Simulation summary

Q: What does LDA give for rhombohedral NaCuCl₂ (space group R-3m, no. 166) (lattice fixed to that of NaCuBr₂) (remark: doubtful)?
A: The hole effective mass m_h* harmonically averaged over directions is 2.204 m_e.

Q: What does PET-OMat-S (machine-learned potential) give for PdNi (space group R-3m)?
A: The ΔE_f is 0.05 eV/atom.

Q: What does r²SCAN give for monoclinic Mg₃S₂Se (space group Cm, no. 8)?
A: The CBM effective mass is 0.26 m_e.

Q: What does PBE give for orthorhombic Mn₂Rh₃Ga₂As (space group Pbam, no. 55)?
A: The unit-cell parameter a is 5.432 Å, the b-axis lattice constant is 10.19 Å and the lattice parameter c is 4.088 Å.

Q: What does PBEsol give for tetragonal GaAl₂ (space group I4/mmm, no. 139) (uniaxial strain ∥ [100]: -0.8%) (remark: doubtful: the k-mesh, or the interpolation on it, may be too coarse)?
A: The lattice parameter c is 11.67 Å, the calculated density is 4.133 g/cc, the average distance from each atom to its closest neighbor is 2.827 Å, the shortest Ga–neighbor distance in the first coordination shell is 2.844 Å, the maximum first-shell bond length around gallium is 2.935 Å and the strain averaged over the two transverse directions is 0.233 %.

Task: estimate the PBEsol result for PbRuAs2 (space group R3m) (at 4 GPa).
Answer: volume 23.6 Å^3/atom

Q: What does r²SCAN give for Nb2CN (space group P4/mmm)?
A: The calculated density is 8.004 g/cc and the average distance from each atom to its closest neighbor is 2.221 Å.

Task: estimate the GFN1-xTB (tight binding) result for orthorhombic Ga₃AlPAs₃ (space group Amm2, no. 38) (uniaxial strain ∥ [010]: -0.8%).
Answer: strain energy per atom 0.356 meV/atom and uniaxial stress (tension positive) -0.687 GPa

Task: estimate the PBE result for a sheet of VTe2 (on the lattice of CrTe2).
Answer: net magnetization 0.00 μ_B/atom

Q: What does PBEsol give for orthorhombic BaSrZr₂O₆ (space group Pmm2, no. 25)?
A: The calculated density is 5.789 g/cc, the average distance from each atom to its closest neighbor is 2.216 Å, the unit-cell parameter a is 4.161 Å, the b-axis lattice constant is 8.315 Å, the lattice parameter c is 4.174 Å and the mean distance d_avg of the 6 nearest atoms from the Zr site is 2.084 Å.

As measured, SiO2 (C2221) has a = 5.034, b = 8.755, c = 8.212 Å (diffraction, on the paper's own axes) and a density of 2.26 g/cm³ (α-tridymite).
Q: What does PBE give for orthorhombic tridymite (silica) (space group C222₁, no. 20)?
A: The unit-cell parameter a is 5.034 Å, the b-axis lattice constant is 8.901 Å, the lattice parameter c is 8.382 Å, the calculated density is 2.125 g/cc, the average distance from each atom to its closest neighbor is 1.621 Å and the shortest Si–neighbor distance in the first coordination shell is 1.616 Å.

Task: estimate the PBE result for orthorhombic LaFe₂Al₁₀ (space group Cmcm, no. 63).
Answer: maximum atom-resolved spin moment 0.000 μ_B

Q: What does PBEsol give for MnFe2Co4Ni5 (space group Pmmm) (at 8 GPa)?
A: The net magnetization is 1.25 μ_B/atom.

Q: What does PET-OMAD-S (machine-learned potential) give for tetragonal PbCdTe₂ (space group P4/mmm, no. 123)?
A: The ΔE_f is -0.28 eV/atom.

As measured, MnSe0.5Te0.5 (alloy, P63mc) has a band gap of 2.7 eV (film, UV-visible optical transmission).
Task: estimate the HSEsol result for rhombohedral ordered MnSe₀.₅Te₀.₅ (space group R3m, no. 160) (spin-restricted).
Answer: theoretical band-gap energy 0.00 eV

Q: What does r²SCAN give for triclinic CuNiRh₂F₁₂ (space group P-1, no. 2)?
A: The net magnetization is 0.31 μ_B/atom.

Q: What does MACE-MPA-0 (machine-learned potential) give for cubic PtCuNi (space group F-43m, no. 216) (remark: without LO-TO splitting)?
A: The maximum zone-center phonon frequency (no LO-TO splitting) is 234 cm⁻¹.

Q: What does PET-OMat-S (machine-learned potential) give for trigonal Co₅Ag₆Al (space group P3m1, no. 156)?
A: The volume is 14.9 Å^3/atom.

Task: estimate the PBE+D3(BJ) result for HfSnNbS6 (space group P3m1).
Answer: DOS within ~0.2 eV of E_F 0.274 states/eV per atom

Task: estimate the PET-MAD-S 1.6 (machine-learned potential) result for hexagonal molybdenum disilicide (MoSi₂) (space group P6/mmm, no. 191).
Answer: energy difference ΔE with respect to the P6222 phase 703.6 meV/atom

Q: What does PET-OMAD-S (machine-learned potential) give for ZnS (space group P63/mmc)?
A: The ΔE relative to P63mc (form 1) is 292.4 meV/atom.

Task: estimate the LDA result for monoclinic manganese metavanadate (MnV₂O₆) (space group C2/m, no. 12) (pressurized to 16 GPa).
Answer: volume 9.3 Å^3/atom

Task: estimate the PBE result for tetragonal Li₆SnWS₈ (space group P-42m, no. 111) (lattice fixed to that of Li₆GeWS₈).
Answer: G_Hill 4.33 GPa, Hill Young's modulus E_H 11.37 GPa, elastic stiffness coefficient c11 27.38 GPa, elastic stiffness coefficient c12 2.91 GPa, elastic stiffness coefficient c13 1.94 GPa and elastic stiffness coefficient c33 22.75 GPa

Task: estimate the PBE result for FeCoNi (space group Imm2).
Answer: theoretical band-gap energy 0.00 eV